Computed values

## KNa₂NbO₄ (space group I4̄2m, No. 121)
HSE06 results
theoretical direct band gap: 6.17 eV

## CaSn(BO3)2 (space group R-3)
HSE06 results
theoretical direct band gap: 6.23 eV

## Zn₂VN₃ (space group Cmc2₁, No. 36)
HSE06 results
theoretical direct band gap: 2.52 eV
lab value: Zn2VN3 (alloy, P63mc): band gap = 2.15 eV (film, optical transmittance edge)

## CuSCN (copper thiocyanate) (space group P6₃mc, No. 186)
HSE06 results
theoretical direct band gap: 3.66 eV
lab value: CuSCN (rhombohedral beta-CuSCN, R3m): smallest direct gap = 3.84 eV (film, UV-vis absorption)

## TmSF (space group P63/mmc)
HSE06 results
remark: 4f levels left out
theoretical direct band gap: 4.41 eV

## Cd₃UO₆ (space group P2₁/c, No. 14)
HSE06 results
theoretical direct band gap: 3.58 eV
theoretical band gap with SOC: 3.31 eV

## ScSbF6 (space group R-3)
r²SCAN results
theoretical direct band gap: 4.67 eV

## KBiO₂ (space group C2/c, No. 15)
HSE06 results
theoretical direct band gap: 2.72 eV

## Rb₃PdH₅ (space group P4/mbm, No. 127)
HSE06 results
theoretical direct band gap: 3.81 eV

## MgMnI₆ (space group R3, No. 146)
HSE06 results
theoretical direct band gap: 0.69 eV

## CdAl₂SnSb₄ (space group I4̄2m, No. 121)
HSE06 results
theoretical direct band gap: 1.15 eV

## MoO₃ (molybdic oxide) (space group Pc, No. 7)
HSE06 results
theoretical direct band gap: 3.75 eV
lab value: MoO3 (orthorhombic alpha-MoO3, Pnma): smallest direct gap = 3.2 eV (nanostructure, diffuse reflectance spectroscopy)

## Ge₂TeSe (space group P2₁/c, No. 14)
r2SCAN+rVV10 results
theoretical direct band gap: 0.09 eV

## TiB2O5 (space group Pnna)
r2SCAN+rVV10 results
theoretical direct band gap: 3.30 eV

## LiLa₂FeO₆ (space group R3̄, No. 148)
HSE06 results
theoretical direct band gap: 2.86 eV

## Sm₃NbO₇ (space group Amm2, No. 38)
HSE06 results
remark: 4f levels left out
theoretical direct band gap: 4.50 eV